Simulation summary

compound; space group; case; experiment; method; remark; result
Rb2Na2Se3S3; Cm; -; -; PBE; -; frequency of the lowest Γ-point optical mode (negative values denote imaginary frequencies) -34.42 cm⁻¹
SnGeO4; Cmmm; -; -; LDA; -; frequency of the lowest Γ-point optical mode (negative values denote imaginary frequencies) 114.4 cm⁻¹
SnGeBi4Se8; C2/m; -; -; rVV10; -; computed minimum direct energy gap 0.230 eV
NaCl-type SnSb; -; -1% axial strain in the [111] direction; unstrained SnSb (Fm-3m): volume 28.79 Å³/atom (diffraction); LDA; -; average volume per atom 28 Å3/atom
ordered Al0.75In0.25As; P-43m; +0.5% axial strain in the [110] direction; -; PBE; -; average volume per atom 25 Å3/atom
ordered Sc0.5Al0.5N; P4/mmm; shear strain of +1.5% between the [100] and [001] directions; -; r2SCAN; -; computed minimum direct energy gap 1.089 eV
BaZn2P2; I4/mmm; -; -; PET-MAD-S 1.6 (machine-learned potential); -; formation energy -0.9 eV per atom
ScB3N4; Pmm2; cell parameters taken from AlB3N4; -; PBE+D3(BJ); -; "mean distance to the closest neighbouring atom 1.491 Å; Sc-site bond length averaged over the 3 nearest neighbours 1.756 Å"
Ag5Cl4Br; I4/mmm; -; -; PBEsol; -; m_e* 0.24 m_0
CrNiTe2; P-3m1; -; -; PBEsol; -; "electronic DOS in a window of about ±0.2 eV centered on the Fermi energy 0.644 states/eV per atom; mean carrier speed at the Fermi energy 3.904 10⁵ m/s; spin polarisation near the Fermi level 36.03 %; largest local magnetic moment (spin contribution) 2.625 μB"
SnSi5Ge6; C2; under biaxial strain of +2% in the (010) plane; -; PBEsol; -; "strain energy E_s 7.262 meV per atom; mean in-plane normal stress in the tension-positive convention 2.542 GPa"
CdZnSSe; Pmm2; +1.6% biaxial strain in the (001) plane; Cd0.5Zn0.5S0.5Se0.5 (wurtzite, P63mc): band gap 2.43 eV (film, 300 K, optical transmission); HSE06@PBE; -; computed band gap 1.8 eV
cubic CaZrO3; Pm-3m; at 3 GPa; CaZrO3 (Pm-3m) at ambient pressure: volume 12.99 Å³/atom (diffraction); PET-OMat-S (machine-learned potential); -; average volume per atom 14 Å3/atom
PtSTe; Cm; +3% axial strain in the [010] direction; -; PBEsol; -; "electronic DOS in a window of about ±0.4 eV centered on the Fermi energy 0.307 states/eV per atom; strain energy E_s 6.882 meV per atom; stress along the uniaxial loading direction (positive for tension) 3.437 GPa"
Al5InN6; P31m; -1.5% biaxial strain in the (0001) plane; -; PBE; -; average volume per atom 11 Å3/atom
Ti2NbVO8; Pmmm; under biaxial strain of -1% in the (001) plane; -; PBE; -; "length of lattice vector a 2.947 Å; unit-cell parameter b 6.540 Å; c-axis length 6.675 Å; ρ_calc 4.743 g cm⁻³; mean distance to the closest neighbouring atom 1.968 Å; shortest Nb–neighbor distance in the first coordination shell 1.992 Å"
B3 MgTe; -; 3 GPa; MgTe (wurtzite, P63mc) at ambient pressure: density 3.86 g/cm³ (calculated (X-ray) density); PBE; -; "ρ_calc 3.946 g cm⁻³; mean distance to the closest neighbouring atom 2.748 Å; minimum pair distance r_min around Mg sites 2.748 Å"
AlNbO4; Cmmm; +2% biaxial strain in the (001) plane; -; rSCAN; -; m_e* 0.86 m_0
8H-ZnS; -; +2% biaxial (0001) strain at constant perpendicular cell length; unstrained ZnS (phase not stated): hole mass 0.57 m_e (weighted average); PBEsol+D3(BJ); -; directionally averaged hole effective mass (harmonic mean) 0.367 m_0
NiBi; Fm-3m; cell parameters taken from CuBi; -; r2SCAN; -; "electronic DOS in a window of about ±0.2 eV centered on the Fermi energy 0.692 states/eV per atom; mean carrier speed at the Fermi energy 8.152 10⁵ m/s; largest local magnetic moment (spin contribution) 0.000 μB"
Al4Br7; R-3m; -; -; PET-MAD-S 1.6 (machine-learned potential); -; average volume per atom 32 Å3/atom
w-AlN; -; -2% axial strain in the [0001] direction; AlN (F-43m): highest zone-centre phonon 646 cm⁻¹ (film, infrared spectroscopic ellipsometry); MEAM (force field); without LO-TO splitting; highest-frequency Γ mode without LO–TO splitting 790 cm⁻¹
cotunnite (PbCl2); -; under biaxial strain of +3.6% in the (010) plane; "unstrained PbCl2 (Pnma): electronic permittivity 4.5 (square of refractive index); unstrained PbCl2 (cotunnite, Pnma): refractive index 2.199 (at 589 nm)"; PBEsol; -; "frequency of the lowest Γ-point optical mode (negative values denote imaginary frequencies) 15.20 cm⁻¹; orientationally averaged electronic relative permittivity ε_r,∞ 4.964; zero-frequency electronic refractive index (directional average) 2.228"
HfZrTiTe6; P3m1; -; -; PBE+D3(BJ); -; average volume per atom 27 Å3/atom